[PBEsol] BST50 (Amm2), +1% biaxial strain in the (001) plane: longest distance from Sr to its first shell of neighbours = 2.892 Å, strain normal to the (001) plane = -0.557 %
[r2SCAN] ordered Ta0.25Nb0.75O2 (Cmmm): density of states within about 0.4 eV of the Fermi level = 0.439 states/eV per atom
[LDA] Ti2Pd2AlP (R3m): formation energy = -0.7 eV per atom
[PBEsol] O10Ta3V (Amm2), +3% shear strain between [001] and [100] (remark: doubtful): hole mass (harmonic mean over directions) = 7.940 m_e
[PET-OMat-S (machine-learned potential)] BiCaMn2Sb (P3m1): bulk modulus = 31 GPa
[SevenNet-l3i5 (machine-learned potential)] 15R-ZnS (R3m): volume = 20 Å³ per atom; vs measured: volume = 19.85 Å³/atom (15-layer polytype, diffraction)
[PBE] CaMg2 (P63/mmc): calculated band gap = 0.0 eV
[SCAN] vacancy-ordered double perovskite cesium chloroplatinate (Fm-3m): electron effective mass = 0.86 electron masses
[PBEsol] HfZrGeTiO8 (I-4): elastic constant C13 = 128.3 GPa, elastic constant C33 = 327.8 GPa, elastic constant C44 = 36.90 GPa
[r2SCAN+D3(BJ)] ordered In0.5Ga0.5S (P63mc), +3% biaxial strain in the (0001) plane: strain normal to the (0001) plane = -1.706 %
[PBE] arsenopyrite (iron sulfarsenide), +2% biaxial strain in the (100) plane (remark: doubtful): electron effective mass = 3.06 electron masses
[PBE] Pt2S6Sn (P-3m1) (remark: doubtful: it includes the strain energy of another functional's geometry): formation energy = -0.3 eV per atom
[optB88-vdW] Ag5Al5Cu2 (P3m1), +1.5% shear strain between [1-100] and [11-20]: shear stress = 0.160 GPa
[PBEsol] tetramanganese nitride (P-43m) (remark: doubtful): density of states within about 0.2 eV of the Fermi level = 1.305 states/eV per atom
[HSE06] CuLiS (P63/mmc), +2% biaxial strain in the (0001) plane: calculated smallest direct gap = 1.635 eV
[PBEsol] ordered HgS0.5Se0.5 (P63mc) (remark: without LO-TO splitting): highest zone-center phonon = 256 cm⁻¹
[PET-OMAD-S (machine-learned potential)] Bi3Ca2Mg4Sb (P3m1): shear modulus (Hill average) = 24.55 GPa, Young's modulus (Hill average) = 60.42 GPa, elastic constant C11 = 73.02 GPa, elastic constant C12 = 25.57 GPa, elastic constant C13 = 19.90 GPa, elastic constant C33 = 61.33 GPa
[TPSS] C2SiV (P3m1): density of states within about 0.2 eV of the Fermi level = 0.225 states/eV per atom
[PBE] zirconium orthosilicate (F-43m), on the lattice of TiSiO4: elastic constant C11 = 163.8 GPa, elastic constant C12 = 166.3 GPa, elastic constant C44 = 0.07 GPa
[GFN1-xTB (tight binding)] InB3N4 (P-43m): Poisson's ratio (Hill average) = 0.287, Vickers hardness (empirical estimate) = 18.66 GPa, longitudinal speed of sound in a polycrystal = 8.971 km/s, transverse speed of sound in a polycrystal = 4.902 km/s, elastic Debye temperature = 807.0 K
[PBEsol] As6Ga5In (P3m1), -3% uniaxial strain along [0001], other dimensions held (remark: without LO-TO splitting): highest zone-center phonon = 280 cm⁻¹
[PBE+D3(BJ)] low-temperature germanium(IV) sulfide (Fdd2): volume = 25 Å³ per atom; vs measured: volume = 24.82 Å³/atom (diffraction)
[SevenNet-l3i5 (machine-learned potential)] Se2TaV (R-3m) (remark: doubtful: it relaxed to a cell whose proportions differ from the given one's by over 8%): volume = 17 Å³ per atom
[PBE] ordered Mg0.25Zn0.75O (P3m1), -2% uniaxial strain along [0001]: calculated smallest direct gap = 1.363 eV; vs measured: Mg0.25Zn0.75O (alloy, wurtzite, P63mc): band gap = 3.8 eV (film, 300 K, optical absorption)
[PBE+rVV10L] ordered PdSi0.25Ge0.75 (I4mm), -2.4% uniaxial strain along [100]: density of states within about 0.2 eV of the Fermi level = 0.274 states/eV per atom, energy relative to the unstrained cell = 5.737 meV/atom, uniaxial stress, positive in tension = -5.043 GPa
[SevenNet-l3i5 (machine-learned potential)] t-zirconium dioxide: lowest optical phonon at the zone centre (negative if imaginary) = 58.11 cm⁻¹
[r2SCAN] Pt2Se6Sn (P-3m1) (remark: doubtful: it includes the strain energy of another functional's geometry): formation energy = -0.4 eV per atom
[LDA] S4SnV (P-3m1), -2% uniaxial strain along [1-100] (remark: doubtful): density of states within about 0.2 eV of the Fermi level = 0.300 states/eV per atom, spin polarisation near the Fermi level = 68.88 %
[rev-vdW-DF2] S2SnZn (R3m): hole mass (harmonic mean over directions) = 0.646 m_e
[PET-OMAD-S (machine-learned potential)] Cd3S3Se2Zn2 (Cm): volume = 24 Å³ per atom
[r2SCAN] AgDyO2 (I41/amd): density of states at the Fermi level = 1.242 states/eV per atom, spin polarisation near the Fermi level = -99.04 %, largest spin moment on one atom = 4.870 μB
[vdW-DF-cx] Ca2O (R-3m): volume = 21 Å³ per atom